{"formula": "F7SnY", "sg": "#4", "xc": "HSE06", "theoretical min. direct gap [eV]": 7.49}
{"formula": "N2SrTi", "sg": "#129", "xc": "r2SCAN", "theoretical min. direct gap [eV]": 1.18, "lab value": "band gap = 1.63 eV (polycrystal, optical absorption edge)"}
{"formula": "Al2BeN4Si", "sg": "#31", "xc": "HSE06", "theoretical min. direct gap [eV]": 6.49}
{"formula": "Cu2MgZrO4", "sg": "P2/m", "xc": "HSE06", "theoretical min. direct gap [eV]": 3.15}
{"formula": "Sr3Mg3Sb4", "sg": "I-43d", "xc": "HSE06", "theoretical min. direct gap [eV]": 1.36, "theoretical SOC-corrected band gap [eV]": 1.17}
{"formula": "KBa2O(PO4)", "sg": "I4/mcm", "xc": "HSE06", "theoretical min. direct gap [eV]": 4.49}
{"formula": "Li3Sb4U3", "sg": "#220", "xc": "r2SCAN", "theoretical min. direct gap [eV]": 0.17}
{"formula": "Br7GaMgZn", "sg": "#9", "xc": "HSE06", "theoretical min. direct gap [eV]": 4.01, "density [g/cm3]": 3.47, "energy above the lowest-energy combination of other phases [meV atom⁻¹]": 38}